How well do first-principles methods describe NaZnF3 (Pnma)?

### Bulk modulus
| source | value | notes |
|---|---|---|
| DFT (r2SCAN) | 79 GPa | calculated |
| experiment | 64.98 GPa | powder, synchrotron X-ray diffraction in a diamond anvil cell |

### Volume
| source | value | notes |
|---|---|---|
| CHGNet 0.3.0 (machine-learned potential) | 12.25 Å³/atom | calculated |
| SevenNet-0 (machine-learned potential) | 12.31 Å³/atom | calculated |
| DFT (PBE) | 12.24 Å³/atom | calculated |
| DFT (PBEsol) | 11.74 Å³/atom | calculated |
| DFT (r2SCAN) | 11.56 Å³/atom | calculated |
| DFT-LDA | 11.04 Å³/atom | calculated |
| HSE06+D3 | 11.48 Å³/atom | calculated |
| hybrid DFT (HSE06) | 11.87 Å³/atom | calculated |
| CHGNet 0.3.0+D3(BJ) (machine-learned potential) | 11.88 Å³/atom | calculated |
| r²SCAN+rVV10 | 11.38 Å³/atom | calculated |
| experiment | 11.72 Å³/atom | 293 K, diffraction |

### Formation energy
| source | value | notes |
|---|---|---|
| DFT (PBEsol) | -2.504 eV/atom | calculated |
| DFT (PBE) | -2.487 eV/atom | calculated |
| HSE06+D3 | -2.681 eV/atom | calculated |
| r²SCAN+rVV10 | -2.812 eV/atom | calculated |
| DFT (r2SCAN) | -2.771 eV/atom | calculated |
| SevenNet-0 (machine-learned potential) | -2.493 eV/atom | calculated |
| DFT-LDA | -2.78 eV/atom | calculated |
| hybrid DFT (HSE06) | -2.657 eV/atom | calculated |
| experiment | -1341 kJ/mol, or -2.779 eV/atom | formation enthalpy, powder, 298 K, quantitative DTA of the reaction NaF + ZnF2 |
| experiment | -1344 kJ/mol, or -2.785 eV/atom | formation enthalpy, powder, 298 K, solution calorimetry in nitric acid |